Hg3CdRbAs3 (#25) was studied in DFT-PBE, where its mean density of states in a window of roughly ±0.4 eV centred on E_F equals 0.372 states/eV per atom.

Within DFT-HSE06, the (11-20) surface of Ge3Si (P3m1) (6.0 Å film, hydrogen-capped) is found to have an ionization potential of 5.47 eV.

Within DFT-r2SCAN, NbSnS2Se2 (Pmm2) is found to have a mean density of states in a window of roughly ±0.4 eV centred on E_F of 0.299 states/eV per atom.

Within PET-OMat-S (machine-learned potential), PtPdSi2 (Pmn21) is found to have an atomic volume of 15.2 Å³ per atom.

ordered CdS0.8Te0.2 (#119) was studied in DFT-PBEsol, where its atomic volume equals 26.4 Å³ per atom.

A freestanding sheet of Pt2S2SeTe (#156) (layer number N = 1) was studied in PBE+D3(BJ), where its average nearest-neighbor distance equals 2.494 angstrom, its thickness excluding van der Waals radii equals 7.749 angstrom and its unit-cell edge length a equals 3.727 angstrom.

Within WC, the (0001) SnFe3 surface (#194) (t_film = 4.3 Å) is found to have a workfunction of 4.39 eV.

Bismuth substituting for tantalum in MoTaS3Se (#156) (1 out of 4) was studied in r2SCAN+D3(BJ), where its mean density of states in a window of roughly ±0.4 eV centred on E_F equals 0.173 states/eV per atom.

A (100) film of TaW (about 10 Å thick, with Mo for the outermost Ta) was studied in DFT (LDA), where its workfunction equals 4.29 eV.

3C-AlN was studied in r2SCAN+D4, where its atomic volume equals 10.3 Å³ per atom. When AlN (P63mc) is measured, the volume is 10.43 Å³/atom (diffraction).

Within DFT-PBEsol, the (11-20) CuNiCo surface (#156) (t_film = 4.9 Å) is found to have a mean density of states in a window of roughly ±0.2 eV centred on E_F of 1.170 states/eV per atom, a spin polarization near the Fermi level of -69.13 % and a maximum local spin moment of 1.847 Bohr magnetons.

ordered Cd0.5Hg0.5S (#31) was studied in SevenNet-0 (machine-learned potential), where its atomic volume equals 26.8 Å³ per atom.

ZnMgSi2O6 (#146) was studied in rigid-ion Morse (force field), where its K_0 equals 194 GPa.

Within PBE+D3(BJ), the (001) ordered Ge0.5Si0.5O2 surface (#14) (t_film = 9.4 Å) is found to have an ionization potential of 7.20 eV.

A neutral lithium vacancy in a sheet of LiOH (24-atom supercell, referenced to the pure elements) was studied in MACE-MPA-0+D3(BJ) (machine-learned potential), where its formation energy E_f equals 4.27 eV.

Sn substituting for Al (site 5 of 5) in Ca2CuAl7 (Cmm2) (1 in 21) was studied in DFT-PBE, where its mean density of states in a window of roughly ±0.4 eV centred on E_F equals 0.274 states/eV per atom.